Task: estimate the r2SCAN, at 300 K with vibrations result for NbMnCo2 in Fm-3m.
Answer: mean atomic volume at T = 300 K (r²SCAN, lattice vibrations included) 13.36 Å³/atom

Q: What does DFT-r2SCAN give for the Hf2CSb2 (0001) surface in P-3m1?
A: The WF is 4.65 eV.

Q: What does an optimally tuned hybrid (PBE-based) give for magnesium indium selenide in Imma?
A: The tuned percentage of short-range HF exchange is 33.2 % and the spatial spread of the Wannier orbital on which the hybrid functional is tuned is 2.26 Å².

Q: What does DFT-HSE06 give for CdZn2F6 in P42/mnm?
A: The calculated band gap is 5.61 eV.

Q: What does DFT-r2SCAN give for KPa2ZrP4 in R-3m?
A: The net magnetization is 0.00 μ_B/atom.

Task: estimate the DFT-r2SCAN result for the Zr4Au2C3 (0001) surface in P-3m1 (slab: large).
Answer: ΔE_F* (r2SCAN) -0.27 eV

Q: What does r2SCAN+rVV10 give for Ba2CaMoO6 in I4/m?
A: The splitting between the lowest and next conduction bands at the conduction band minimum is 1.05 eV, the minimum splitting between the top two valence bands near the VBM is 0.00 eV, the smallest principal effective mass of holes is 2.54 mₑ, the hole effective mass in the heaviest direction is 3.28 mₑ, the splitting between the spin-up and spin-down valence band maxima is 0.00 eV and the vertical energy spacing from the valence band edge to the next band below is 0.47 eV.

In experiments on BaNb2O6 (P21/c), the volume is 13.86 Å³/atom (diffraction).
Task: estimate the DFT-r2SCAN result for barium metaniobate in P4.
Answer: volume 14.1 Å³/atom

Experiment gives BaTe (Fm-3m) a volume of 42.62 Å³/atom (diffraction).
Q: What does r2SCAN+rVV10 give for barium telluride in P-3m1?
A: The volume is 43.1 Å³/atom.

Task: estimate the r2SCAN+rVV10 result for Sc3MoN4 in P2/c.
Answer: enthalpy of formation -1.85 eV/atom

Task: estimate the DFT-r2SCAN result for Zr32N43 in C2/m.
Answer: bulk elastic modulus 184 GPa

Q: What does DFT-r2SCAN give for CsLaTe2 in R-3m?
A: The net magnetization is 0.00 μ_B/atom.